Simulation summary

monoclinic Pt2ZrSe6 (space group No. 12), +2.4% biaxial strain in the (001) plane
functional: rev-vdW-DF2
E_strained − E_unstrained: 5.624 meV atom⁻¹
mean in-plane stress σ_∥ (positive = tensile): 1.669 GPa

tetragonal CuNiCo2 (space group No. 99)
functional: EAM (force field)
remark: without LO-TO splitting
ω_max(Γ): 310 cm^-1

PuSi (space group Pnma)
functional: HSE06
average volume per atom: 22.6 Å3/atom
lab value: volume = 21.85 Å³/atom (diffraction)

tetragonal Ag2LiPt5 (space group No. 139), +3% biaxial strain in the (001) plane
functional: vdW-DF3-opt2
density of states N(E) averaged over approximately E_F ± 0.2 eV: 0.659 states/eV per atom